Simulation summary

Q: What does DFT (PBEsol) give for tetragonal ZnMgSe2 (I-42d, #122)?
A: The bulk elastic modulus is 56 GPa.

Q: What does r2SCAN meta-GGA give for monoclinic Pt2Rh3Fe2 (C2/m, #12) (remark: not the ground state)?
A: The V/N is 14.0 Å³/atom.

Q: What does SevenNet-0 (machine-learned potential) give for orthorhombic SnCdCu2O4 (Imm2, #44) (remark: not the ground state; without LO-TO splitting)?
A: The highest phonon wavenumber at q = 0 (without LO–TO splitting) is 507 cm⁻¹.

Task: estimate the HISS result for triclinic C18H12N6NiS4 (P-1, #2) (1 GPa).
Answer: calculated E_g^dir 2.415 eV

Task: estimate the PET-MAD-S 1.6+D3(BJ) (machine-learned potential) result for tetragonal CClN (P4/nmm, #129).
Answer: wavenumber of the lowest-lying optical phonon at the Brillouin zone centre (negative if imaginary) 67.36 cm⁻¹

Task: estimate the rVV10 result for monoclinic C8H6S2 (P21/c, #14).
Answer: V/N 11.4 Å³/atom
When C8H6S2 (P21/c) is measured, the volume is 11.85 Å³/atom (173 K, diffraction).

Q: What does DFT (PBEsol) give for Ta2W4Mo (R-3m) (+2.4% uniaxial strain along [0001], other dimensions held)?
A: The calculated band gap is 0.00 eV.

Task: estimate the MACE-MPA-0 (machine-learned potential) result for rhombohedral SnPb3MgTe5 (R-3m, #166) (R3m-type order, 14% pairs of dissimilar atoms).
Answer: polycrystalline shear wave velocity 1.708 km/s and Debye temperature from elastic constants 176.3 K

Q: What does GW (G0W0@HSE06) give for ilmenite CdSnO3 (R-3) (-1.2% uniaxial strain along [1-100])?
A: The calculated E_g^dir is 3.205 eV.
When unstrained CdSnO3 (ilmenite, R-3) is measured, the band gap is 3.07 eV.

Task: estimate the HSE06 hybrid DFT result for monoclinic Ti2ZrPb3O9 (Cm, #8).
Answer: calculated E_g^dir 3.918 eV

Task: estimate the DFT (PBEsol) result for MgHg5Te6 (P3m1) (+1.5% uniaxial strain along [11-20]).
Answer: V/N 34.6 Å³/atom

Task: estimate the MACE-MPA-0 (machine-learned potential) result for Pd3Hg4 (Immm) (remark: without LO-TO splitting).
Answer: highest phonon wavenumber at q = 0 (without LO–TO splitting) 139 cm⁻¹